First-principles data

Formula & Space group & System & Theory & Remark & Volume [Å³ per atom] & lab value \\
\hline
Ru3Ni & #47 & (001) biaxial strain, ε = +1% & MACE-MPA-0 (machine-learned potential) & - & 13.4 & - \\
Ni3Al5 & P4/mmm & -1% biaxial strain in the (001) plane & PET-MAD-S 1.6 (machine-learned potential) & - & 12.7 & - \\
MnP-type platinum monogermanide & - & - & MACE-MPA-0 (machine-learned potential) & - & 16.8 & volume = 16.08 Å³/atom (diffraction) \\
Li5CdAg6Sn4 & #42 & - & GGA-PBE & - & 18.9 & - \\
HfTaSi & #38 & ε_[010] = +1.5%, uniaxial & CHGNet 0.3.0 (machine-learned potential) & - & 17.5 & - \\
BaSrTi2O6 (BST 50/50) & #6 & at 6 GPa & vdW-DF-C09 & - & 11.9 & - \\
RbNi2O3 & P-1 & - & PBE+U & - & 16.7 & - \\
TaNbRu2 & #123 & (100) biaxial strain, ε = -1.5% & PET-OMat-S (machine-learned potential) & - & 15.9 & - \\
BiSbSeTe2 & #44 & ε_[100] = +2.25%, uniaxial & GGA-PBE & - & 31.4 & - \\
TaPt2S6 & C2/m & - & optB88-vdW & - & 19.6 & - \\
ZrWSn2Se4S4 & #12 & (100) biaxial strain, ε = +1.5% & r²SCAN & - & 25.8 & - \\
SnO2 (tin(IV) oxide) & #15 & - & LDA & - & 15.6 & SnO2 (P42/mnm): volume = 11.91 Å³/atom (diffraction) \\
wurtzite mercury(II) telluride & - & at 0.5 GPa & r²SCAN & - & 35.2 & HgTe (F-43m) at ambient pressure: volume = 33.70 Å³/atom (diffraction) \\
Li2PdIn & #216 & - & MACE-MPA-0 (machine-learned potential) & - & 16.6 & - \\
Pt10In2CS & #47 & - & GGA-PBE & - & 15.8 & - \\
Co7Cu & #12 & ε_[001] = -1%, uniaxial & MEAM (force field) & - & 11.2 & - \\
GaBP2 & #115 & - & LDA & - & 15.4 & - \\
Pt2Mo-type VNi2 & #71 & ε_[100] = -1%, uniaxial & GGA-PBEsol & - & 10.9 & unstrained VNi2 (Immm): volume = 11.57 Å³/atom (diffraction) \\
InGaSeTe & Cm & -0.5% biaxial strain in the (100) plane & GGA-PBEsol & - & 24.5 & - \\
Pb4Sb2S5Te2 & #166 & ε_[1-100] = -2.4%, uniaxial & vdW-DF-cx & - & 27.6 & - \\
L21 LuCu2In & - & at 15 GPa & PET-MAD-S 1.6 (machine-learned potential) & - & 15.2 & LuCu2In (Fm-3m) at ambient pressure: volume = 17.24 Å³/atom (diffraction) \\
TaSbO5 & Pm & +1.2% uniaxial strain along [010] & MACE-MPA-0 (machine-learned potential) & - & 14.4 & - \\
GaAlO3 & R3c & - & GGA-PBEsol & - & 9.1 & - \\
SnSrZr2O6 & Cmmm & - & GGA-PBEsol & - & 13.7 & - \\
stannite Cu2CdSnSe4 & I-42m & +1% uniaxial strain along [110] & r²SCAN & - & 24.7 & unstrained Cu2CdSnSe4 (I-42m): volume = 24.26 Å³/atom (diffraction) \\
SiGe & #187 & at 2 GPa & SevenNet-0 (machine-learned potential) & - & 21.4 & - \\
Y2ZnSe4 & #156 & at 1.5 GPa & PET-OMat-S (machine-learned potential) & - & 31.4 & - \\
WNb2VO8 & Pm & +1.5% uniaxial strain along [100] & PET-OMat-S (machine-learned potential) & doubtful: it relaxed to a cell whose proportions differ from the given one's by over 8% & 12.1 & - \\
Zr2Br3Cl5 & #1 & (001) biaxial strain, ε = +1% & LDA & - & 27.3 & - \\
L11 PtCu & #166 & ε_[0001] = -1%, uniaxial & LDA & - & 13.0 & - \\
Au3AsS3 & #160 & - & r²SCAN & - & 22.0 & - \\
LaMnCuGe2 & I-4m2 & - & PET-OMat-S (machine-learned potential) & - & 18.9 & - \\